Calculations on Ti2GaN (space group P63/mmc) with PBEsol yield an atomic volume of 12.7 Å³/atom. In the lab, Ti2O3 (R-3c) shows a volume of 10.44 Å³/atom (diffraction). With r²SCAN, we obtain for Ti2O3 (space group Fddd) (no spin) an atomic volume of 10.5 Å³/atom.